Task: estimate the DFT (r2SCAN) result for NaGdSe2 (space group R-3m).
Answer: energy of the cheapest swap of two unlike atoms 0.87 eV

Q: What does hybrid DFT (HSE06) give for Ca₂O₃Rb₂ (space group P2₁/c, monoclinic)?
A: The net magnetic moment is 0.00 μB/atom.

Q: What does G0W0 with spin-orbit coupling give for Dion–Jacobson phase CsNb₃O₁₀Sr₂?
A: The calculated band gap is 3.28 eV.

Q: What does DFT (r2SCAN) give for the (0001) Sc₅Si₃ surface (space group P6₃/mcm, hexagonal)?
A: The surface energy is 1.43 J/m2.

Q: What does RPBE give for the (112̄1) tantalum digermanide surface (space group P6₂22, hexagonal)?
A: The adsorption energy of O by RPBE is -1.033 eV.

Q: What does r2SCAN+rVV10 give for La₁₂Ni₆Pb (space group Im3̄, cubic)?
A: The net magnetic moment is 0.00 μB/atom.

Q: What does DFT (r2SCAN) give for the (102) Cu₄Si₃Y surface (space group P4/mmm, tetragonal)?
A: The surface energy is 1.30 J/m2.

Q: What does DFT (LDA) give for Ta (space group Im-3m) (compare: structure)?
A: The volume in LDA is 17.23 Å³ per atom and the formation energy in LDA is 0.000 eV per atom.
When Ta (Im-3m) is measured, the volume is 18.01 Å³/atom (diffraction).

Q: What does hybrid DFT (HSE06) give for CuLaO₈W₂ (space group P1̄, triclinic)?
A: The calculated least direct gap is 2.73 eV.

Q: What does DFT (r2SCAN) give for Sr3Pd4P4 (space group Pmmm)?
A: The bulk modulus is 94 GPa.

Task: estimate the DFT (r2SCAN) result for BiPd₂Te₂ (space group P6₃/mmc, hexagonal).
Answer: density 9.16 g/cm³, energy above competing phases 31 meV/atom, cohesive energy 3.33 eV/atom and states at Fermi level 0.50 per eV per atom

Task: estimate the DFT (r2SCAN) result for the (213̄0) Ga₃Nb₂Ti₃ surface (space group P6₃/mcm, hexagonal).
Answer: work function 4.29 eV

Q: What does r2SCAN+U give for CaCrO₈P₂ (space group C2/m, monoclinic)?
A: The calculated least direct gap is 0.41 eV.

Task: estimate the DFT (r2SCAN) result for melilite-type BeCa₂O₇Si₂ (remark: without LO-TO splitting).
Answer: highest zone-center phonon frequency 1016 cm-1

Task: estimate the r2SCAN+rVV10 result for Sc7Ir2S2 (space group Imm2).
Answer: formation energy -1.23 eV/atom

Q: What does r2SCAN+rVV10 give for spinel cadmium aluminum selenide?
A: The density is 5.05 g/cm³, the energy above competing phases is 40 meV/atom and the cohesive energy is 3.72 eV/atom.
Measurements on it find a density of 5.13 g/cm³ (spinel, calculated from X-ray cell; phase made at 4.5 GPa and 400 C).

Task: estimate the hybrid DFT (HSE06) result for anhydrous zinc sulfate (space group I4̄, tetragonal).
Answer: volume 15.9 Å³/atom
In experiments on ZnSO4 (Pnma), the volume is 11.48 Å³/atom (diffraction).

Q: What does DFT (r2SCAN) give for the (110) Ir₄Sc₅Si₁₀ surface (space group P4/mbm, tetragonal)?
A: The surface energy is 1.52 J/m2.

Q: What does HSE06, as a correction to r2SCAN give for the (10-14) surface of Na2Sn4O9 (space group P-3c1) (remark: about 1.9 eV less on a face of like energy)?
A: The electron affinity by HSE06 is 4.84 eV and the ionisation energy by HSE06 at the most stable face is 8.31 eV.

Task: estimate the DFT (r2SCAN) result for H₂InLa₂ (space group I4/mmm, tetragonal).
Answer: shear modulus 24 GPa and Young's modulus 64 GPa

Task: estimate the r2SCAN, harmonic result for La3RuSn2 (space group Pnma).
Answer: lowest optical phonon at Γ (negative if imaginary) by r2SCAN 18 cm⁻¹, highest phonon at Γ without the LO shift by r2SCAN 167 cm⁻¹, lowest phonon among the waves that double the cell (negative if imaginary) by r2SCAN 15 cm⁻¹, most imaginary phonon (negative, or 0 if there is none) by r2SCAN 0 cm⁻¹, top of the phonon spectrum by r2SCAN 167 cm⁻¹ and mean phonon frequency by r2SCAN 97 cm⁻¹

Task: estimate the r2SCAN+rVV10 result for a neutral Ag vacancy in Ag2Ga2SeS3 (space group C2).
Answer: change of the net moment by a vacancy 0.00 μB

Q: What does r2SCAN+rVV10 give for AgSbS (space group Pnma)?
A: The density is 5.45 g/cm³, the energy above competing phases is 72 meV/atom and the cohesive energy is 3.12 eV/atom.

Task: estimate the the study of doping limits (r2SCAN, against HSE06's band edges) result for AgInTe₄Zn₂ (space group I4̄2m, tetragonal).
Answer: n-type doping limit below the conduction-band bottom 0.392 eV and p-type doping limit above the valence-band top 0.21 eV

Q: What does r2SCAN+rVV10 give for BiPtS (space group P213) (remark: another defect is cheaper)?
A: The energy of the cheapest swap of two unlike atoms is 2.75 eV.

Q: What does r2SCAN+rVV10 give for CuNb₃O₈ (space group P2₁/c, monoclinic)?
A: The volume is 11.4 Å³/atom.
Experiment gives it a volume of 11.67 Å³/atom (diffraction).

Q: What does DFT (r2SCAN) give for Bi₁₂In₃NiO₂₈ (space group P1, triclinic)?
A: The density is 8.78 g/cm³, the energy above competing phases is 51 meV/atom and the cohesive energy is 3.93 eV/atom.

Q: What does DFT (r2SCAN) give for a neutral O vacancy in Bi3SbO7 (space group P-1) (O-rich)?
A: The formation energy is 2.97 eV.

Task: estimate the r2SCAN+rVV10 result for Cl₆K₄Sn (space group R3̄c, rhombohedral).
Answer: density 2.50 g/cm³, energy above competing phases 22 meV/atom and cohesive energy 3.35 eV/atom

Task: estimate the DFT (r2SCAN) result for BiCa₂Pd₂ (space group Fdd2, orthorhombic).
Answer: density 6.98 g/cm³, energy above competing phases 109 meV/atom, cohesive energy 3.66 eV/atom and states at Fermi level 0.63 per eV per atom

Task: estimate the DFT (r2SCAN) result for BaCa₂F₁₀Sr₂ (space group R3̄m, rhombohedral).
Answer: density 4.09 g/cm³, energy above competing phases 31 meV/atom and cohesive energy 5.44 eV/atom

Q: What does r2SCAN+rVV10 give for AgInMgSe₃ (space group Cm, monoclinic)?
A: The density is 4.94 g/cm³, the energy above competing phases is 26 meV/atom and the cohesive energy is 3.42 eV/atom.